When the (100) facet of RbNaS [P4/nmm, tetragonal] (9.3 Å thick film) is calculated with TASK (remark: doubtful: the result may have an error that comes from the set-up or the analysis), the computed band gap is 3.21 eV.
We ran PET-OMat-S (machine-learned potential) on Zr₆NbRh₅ [Immm, orthorhombic] and found that its volume is 18.2 Å³ per atom.
We ran DFT-PBEsol on Pd₃Au₂In₃ [P6₃/mcm, hexagonal] and found that its density of states within about 0.4 eV of the Fermi level is 0.441 states/eV per atom.
When the Ca(Te) defect (6-fold site) in β-As₂Te₃ (1/21 substitution) is calculated with HSE06+D3(BJ) (remark: doubtful: it includes the strain energy of another functional's geometry), the substitution energy is -1.06 eV.
We ran r²SCAN+D3(BJ) on V₅InB₂ [Immm, orthorhombic] and found that its computed band gap is 0.00 eV.
When Ta₂W₄PS₉Se₂ [P1, triclinic] (two dopants in close proximity) is calculated with rVV10, the density of states within about 0.4 eV of the Fermi level is 0.328 states/eV per atom and the interaction energy of the pair (negative for attraction) is -0.660 eV.
When the Ni(Mo) defect in A15 Mo₃Si [Pm-3n, cubic] (1/24 substitution) is calculated with hybrid DFT (HSE06), the density of states within about 0.4 eV of the Fermi level is 0.408 states/eV per atom.
We ran rMS-RPBEl on Ti₃Nb₂Al₂C₃ [R-3m, rhombohedral] and found that its density of states within about 0.4 eV of the Fermi level is 0.342 states/eV per atom.
We ran DFT-PBEsol on AgZnInTe₃ [Cm, monoclinic] and found that its lowest optical phonon at the zone centre (negative if imaginary) is 30.38 cm⁻¹.
We ran DFT (r2SCAN) on VIr₄Ga₃ [C2/m, monoclinic] and found that its density of states within about 0.4 eV of the Fermi level is 0.387 states/eV per atom, its spin polarisation near the Fermi level is 33.27 % and its largest spin moment on one atom is 0.273 μB.
We ran DFT (r2SCAN) on a (100) film of TiVAl2 (about 8 Å thick ({110} on the underlying tetragonal axes), with In for the outermost Al) (remark: doubtful) and found that its magnetic moment is 0.09 μB per atom.
We ran hybrid DFT (HSE06) on the (001) facet of RuRh₄ [I4/m, tetragonal] (7.5 Å thick film) and found that its density of states within about 0.2 eV of the Fermi level is 1.157 states/eV per atom.
We ran DD-r²SCANH on Zn₃As₂O₈ [P-1, triclinic] and found that its median energy of the optical transitions is 13.49 eV.
We ran rev-vdW-DF2 on HfVSe₃Te [Pm, monoclinic] (remark: doubtful: the cell isn't fully relaxed) and found that its formation energy is -0.87 eV per atom.
We ran DFT (r2SCAN) on CoCu₅Pd₃ [Imm2, orthorhombic] and found that its magnetic moment is 0.29 μB per atom.
When the Ta(Nb) defect in A15 Nb₃Ir (1/24 substitution) is calculated with BEEF-vdW (remark: doubtful: it includes the strain energy of another functional's geometry), the substitution energy is -0.07 eV.
We ran DFT (r2SCAN) on In₂CrAlO₆ [R3, rhombohedral] and found that its electron effective mass is 0.34 electron masses.
We ran hybrid DFT (HSE06) on the (110) facet of VRhNiZn [P4mm, tetragonal] (5.7 Å thick film) and found that its computed band gap is 0.00 eV.
When the neutral V(Ti) defect in In₂TiO₅ [Cmcm, orthorhombic] (calculated in a cell of 32 atoms) is calculated with TM, the net spin moment of the cell is 1.999 μB and the largest spin moment on one atom is 0.743 μB.
We ran MACE-MPA-0 (machine-learned potential) on Ti₄Nb₄Mo₄Co₃Cu [P-43m, cubic] and found that its transverse speed of sound in a polycrystal is 2.870 km/s and its elastic Debye temperature is 387.5 K.
We ran hybrid DFT (HSE06) on the (110) surface of Co4NiAl5 [P4/mmm] (8.0 Å film) and found that its computed band gap is 0.00 eV.
We ran hybrid DFT (HSE06) on the Bi(Sc) defect in rock-salt ScSe (1/16 substitution) and found that its density of states within about 0.4 eV of the Fermi level is 0.544 states/eV per atom.
We ran DFT-PBEsol on the neutral V(Ga) defect (site 2 of 4) in Ga₄Al₂P₅As [P3m1, trigonal] (supercell size: 36 atoms, reference: pure elements) (remark: doubtful) and found that its formation energy is 4.30 eV.
When BaSi₂ [C2/m, monoclinic] is calculated with MS1 (remark: doubtful: it includes the strain energy of another functional's geometry), the formation energy is -0.21 eV per atom. Experimentally, BaSi2 (Pnma) has a formation enthalpy of -140 kJ/mol (powder, Knudsen effusion vapour pressures).